Compound	Symmetry	Case	Functional	Remark	Result	experiment
silver gold antimonide Ag3Au3Sb2	No. 160	at 4 GPa	DFT-PBEsol	-	electronic density of states near the Fermi level (within about 0.2 eV) 0.405 states/eV per atom	-
indium gallium selenide InGaSe2	-	2D sheet, +3% biaxial strain in its plane	BLYP	-	ΔE vs. the undeformed cell 11.97 meV atom⁻¹; average in-plane stress σ_2D (+ tensile, − compressive) 1.670 N/m	-
SiO2	No. 33	-	PET-MAD-S 1.6 (machine-learned potential)	-	volume per atom 14.6 Å³ per atom	SiO2 (P3121): volume 12.56 Å³/atom (diffraction)
AgCuNiSn	F-43m	-	DFT-PBE	-	volume per atom 15.4 Å³ per atom	-
HfZrTiO6	Imm2	-	MACE-MPA-0 (machine-learned potential)	without LO-TO splitting	highest optical phonon frequency at Γ 644 cm-1	-
tetragonal GeO2	-	-	GW (G0W0 from PBE)	-	calculated E_g (direct) 3.315 eV	band gap 4.68 eV (rutile)
scandium titanium hydride ScTiH4	No. 166	-	DFT-PBE	-	electronic density of states near the Fermi level (within about 0.2 eV) 0.345 states/eV per atom	-
InGa4N2Sb3	No. 160	-	PET-OMat-S (machine-learned potential)	-	formation enthalpy 0.15 eV per atom	-